Simulation summary

orthorhombic Ag₂CuSn in Imm2 by DFT-PBEsol → calculated E_g 0.00 eV
cubic Si₃Sb₄ in Fd-3m by DFT-r2SCAN → heat of formation 0.41 eV/atom
NaAsS2 in Pm by r2SCAN+rVV10 → calculated E_g 0.65 eV; vs expt.: NaAsS2 (P21/c): band gap 2.23 eV
tetragonal SbAlO₂S in P4mm by DFT-HSE06 (remark: without LO-TO splitting) → top zone-centre optical mode 603 cm-1
tetragonal Ti₅Cu in P4/mmm by MACE-MPA-0 (machine-learned potential) → bulk modulus 127 GPa
cubic WIrGe in F-43m by DFT-HSE06 → lowest zone-centre optic mode frequency (negative when imaginary) 181.6 cm-1
Sr2YS3 in P-3m1, on the lattice of Ca2YS3 by TPSS → density of electronic states g(E) within roughly 0.2 eV on either side of the Fermi level 0.212 states/eV per atom
Z-phase TaCrN, (100)-plane biaxial strain: +1% by MACE-MPA-0 (machine-learned potential) → E_strained − E_unstrained 2.987 meV atom⁻¹, average in-plane stress (σ_xx + σ_yy)/2 (tensile > 0) 4.302 GPa
cubic GeAs₂ in Pa-3, constrained to the SiAs₂ lattice by DFT-HSE06 → density of electronic states g(E) within roughly 0.4 eV on either side of the Fermi level 0.199 states/eV per atom
tetragonal TiNb₂Al in P4₂/mmc by BEEF-vdW → density of electronic states g(E) within roughly 0.2 eV on either side of the Fermi level 1.420 states/eV per atom
rhombohedral RbSrCaO₆I in R3, 10 GPa by rev-vdW-DF2 → cell volume per atom 14.9 Å³/atom
orthorhombic Ba₃SrHf₄O₁₂ in Amm2, +3.6% equibiaxial strain in (001), other strain components zero by HSE12 → calculated E_g 5.51 eV
tetragonal AgAlTe₂ in P-4m2 by DFT-HSE06 → heat of formation -0.47 eV/atom
tetragonal Mg₄AuCu₃ in P4/mmm by PET-MAD-S 1.6 (machine-learned potential) → bulk modulus 76 GPa
orthorhombic GaAuO₃ in Cmmm by DFT-PBEsol (remark: doubtful) → conduction-band effective mass 1.66 m_e
hexagonal Ti₃ZrC₄ in P-6m2 by PBEsol+DMFT → calculated E_g 0.00 eV
tetragonal Hf₂Ir₂BiSb in P-4m2 by DFT-r2SCAN → conduction-band effective mass 0.08 m_e
tetragonal WGe₂ in I4/mmm by vdW-DF → calculated E_g 0.00 eV
tetragonal HfZrSi₂O₈ in I-4, +2.4% equibiaxial strain in (001), other strain components zero by DFT-r2SCAN → average nearest-neighbor distance ⟨d_NN⟩ 1.756 angstrom, shortest center-to-vertex distance in the Zr coordination polyhedron 2.196 angstrom, maximum first-shell Zr–neighbour separation r_max 2.294 angstrom
orthorhombic MnFeB₂ in Amm2 by DFT-PBEsol → calculated E_g 0.00 eV
tetragonal MoIrGeSi in P4mm by DFT-HSE06 → calculated E_g 0.00 eV
trigonal HgZnSeTe in P3m1 by Stillinger-Weber (force field) → cell volume per atom 27.8 Å³/atom
orthorhombic WCoIr in Imm2 by optB88-vdW → total magnetic moment per atom 0.27 μB/atom
tetragonal Pt₂NiIn in P4/mmm by PET-OMat-S (machine-learned potential) → bulk modulus 177 GPa
rhombohedral Hf₂In₂N in R-3m, constrained to the Ti₂In₂N lattice by DFT-r2SCAN → average nearest-neighbor distance ⟨d_NN⟩ 2.368 angstrom, avg. NN distance at the Hf site (3 neighbors) 2.185 angstrom
tetragonal Cd₂YSi₂ in I4/mmm by DFT-PBEsol → ρλ figure of merit for c-axis transport 11.43 10⁻¹⁶ Ω m²
monoclinic Ti₂Bi₅O₁₂ in C2/m by DFT-r2SCAN → density of electronic states g(E) within roughly 0.4 eV on either side of the Fermi level 0.159 states/eV per atom
tetragonal Cu₂CaSiS₄ in I-42m by DFT-PBEsol → harmonic mean of the directional hole effective masses 0.768 m_e, G_VRH 15.71 GPa, modulus of elasticity (Hill average) 43.77 GPa, elastic stiffness constant C11 113.1 GPa, elastic stiffness constant C12 79.26 GPa
orthorhombic SnSiC in Imm2 by DFT-HSE06 → calculated E_g 0.00 eV
2H-CuAlO₂, (11-20)-plane biaxial strain: +1% by DFT-r2SCAN → lattice parameter a 2.861 angstrom, c 11.43 angstrom, volumetric mass density 5.062 g/cm^3, average nearest-neighbor distance ⟨d_NN⟩ 1.890 angstrom, shortest center-to-vertex distance in the Cu coordination polyhedron 1.885 angstrom, maximum first-shell Cu–neighbour separation r_max 1.885 angstrom; vs expt.: unstrained CuAlO2 (P63/mmc): a = 2.863, c = 11.314 Å; unstrained CuAlO2 (delafossite, R-3m): density 5.06 g/cm³
CdHg2Se2Te in Cmc21 by DFT-PBEsol → lowest zone-centre optic mode frequency (negative when imaginary) 20.72 cm-1, average κ_L at 300 K 0.844 W/m-K, κ_l,avg (300 K, no isotope scattering) 0.846 W/m-K
orthorhombic AsPO₄ in Cmcm by SevenNet-l3i5 (machine-learned potential) → heat of formation -1.69 eV/atom